compound, space group, case, method, remark, highest Γ-point phonon frequency [cm-1], experiment
indium(III) phosphide, No. 205, -, r2SCAN, without LO-TO splitting, 329, "InP (zincblende, F-43m): highest zone-centre phonon 308.2 cm⁻¹ (4.2 K, quoted from earlier work)"
zinc-blende GaAs, F-43m, -, PET-OMat-S (machine-learned potential), without LO-TO splitting, 252, highest zone-centre phonon 267.5 cm⁻¹ (zone-centre TO phonon)
CdZnO2, P3m1, +0.5% biaxial strain in the (0001) plane, MACE-MPA-0 (machine-learned potential), without LO-TO splitting, 507, -
Al3P2As, No. 44, -, MACE-MPA-0 (machine-learned potential), without LO-TO splitting, 412, -
KLaO2, No. 166, -, PET-OMat-S+D3(BJ) (machine-learned potential), without LO-TO splitting, 413, -
AuInSeTe, No. 156, -, PBE, without LO-TO splitting, 207, -
vanadium(IV) telluride, -, isolated sheet, r2SCAN, without LO-TO splitting, 293, -
3C-SiC, F-43m, +2% biaxial strain in the (001) plane, non-SCC DFTB (tight binding), without LO-TO splitting, 651, "unstrained SiC (3C (zinc blende), F-43m): highest zone-centre phonon 797.5 cm⁻¹ (292 K, FTIR reflectance)"
AgAl2S4, No. 139, -, PET-OMat-S (machine-learned potential), without LO-TO splitting, 553, -
rock-salt indium(III) nitride, No. 225, same cell size and shape as ScN, MACE-MPA-0 (machine-learned potential), without LO-TO splitting, 348, "InN (F-43m): highest zone-centre phonon 457 cm⁻¹ (film, Raman scattering)"
TaNbP2, P-6, -, PET-OMat-S (machine-learned potential), without LO-TO splitting, 400, -
Al5GaP6, No. 157, "biaxial ε∥ = -0.8%, (0001) plane", PET-MAD-S 1.6 (machine-learned potential), without LO-TO splitting, 446, -
TiSi2O6, No. 5, "biaxial ε∥ = +1%, (100) plane", PBEsol, without LO-TO splitting, 1102, -
HfTiB4, No. 191, +1.2% uniaxial strain parallel to [0001], r2SCAN, without LO-TO splitting, 870, -
cubic PrO2, -, under 8 GPa, PBEsol, without LO-TO splitting, 456, -
Ba2ZrSnO6, P4/mmm, -, PBEsol, without LO-TO splitting, 705, -